formula; symmetry; system; theory; remark; highest-frequency Γ mode without LO–TO splitting [cm⁻¹]; experimental value
CO₂ (carbon dioxide); Pa3̄, no. 205; at 6 GPa; HSE06+D3; without LO-TO splitting; 2487; CO2 (alpha-CO2 (cubic), Pa-3): highest zone-centre phonon 2344 cm⁻¹ (film, 65 K, infrared transmission spectroscopy)
HfMoSe₂Te₂; P3̄m1, no. 164; on the lattice of HfZrSe2Te2; optB88-vdW; without LO-TO splitting; 217; -
Si3C; Imm2; -3% biaxial strain in the (001) plane; CHGNet 0.3.0 (machine-learned potential); without LO-TO splitting; 846; -
BAlAs₂; Pmm2, no. 25; -1.5% biaxial strain in the (001) plane; PET-OMat-S+D3(BJ) (machine-learned potential); without LO-TO splitting; 639; -
SrGeF₆ (strontium hexafluorogermanate); Fm3̄m, no. 225; -; DFT-PBEsol; without LO-TO splitting; 635; -
AuIn₂; Fm3̄m, no. 225; -; HISS; without LO-TO splitting; 122; -
CuC2N3; Cmcm; +2% biaxial strain in the (001) plane; optB88-vdW; without LO-TO splitting; 2304; unstrained CuC2N3 (Cmcm): highest zone-centre phonon 2294 cm⁻¹ (powder, Raman and infrared spectroscopy)
L12 TiIr₃; Pm3̄m, no. 221; -; DFT-PBEsol; without LO-TO splitting; 217; -